Band gap: theory against experiment

La3CuGeS7 (P63): experiment: 2.57 eV (hexagonal, approximate) | calculated: hybrid DFT (HSE06) 2.70 eV; DFT (PBEsol) 1.68 eV; DFT (r2SCAN) 2.07 eV; r²SCANh 2.68 eV
rock-salt RbH (Fm-3m): experiment: 4.91 eV (optical gap, at an unstated temperature, by optical transmission) | calculated: PBE0 4.23 eV; GW (G₀W₀@r²SCAN) 5.37 eV; DFT-LDA 2.43 eV; GW (G₀W₀@PBE) 5.22 eV; mBJ 5.47 eV; DFT (PBEsol) 2.69 eV; DFT (r2SCAN) 3.32 eV; vdW-DF-cx 2.95 eV
chalcopyrite CuGaS2: experiment: 2.43 eV; 2.4 eV (chalcopyrite, 300 K); 2.33 eV; 2.49 eV (chalcopyrite, direct) | calculated: hybrid DFT (HSE06) 2.15 eV; GW (G₀W₀@r²SCAN) 1.67 eV; DFT (r2SCAN) 1.25 eV; DSH 2.80 eV; DFT (PBE) 0.68 eV; an optimally tuned hybrid with spin-orbit coupling 2.33 eV; PBE0 2.83 eV; GW (G₀W₀@HSE06) 2.12 eV
triclinic double perovskite Sr2MgMoO6: experiment: 2.7 eV (optical gap, at room temperature, from the onset of optical absorption) | calculated: DFT (PBEsol) 2.22 eV; TASK 2.93 eV; AM05 2.25 eV; PBE0 4.33 eV; PBE0-1/3 5.05 eV; WC 2.19 eV; hybrid DFT (HSE06) 3.60 eV; DFT (r2SCAN) 2.57 eV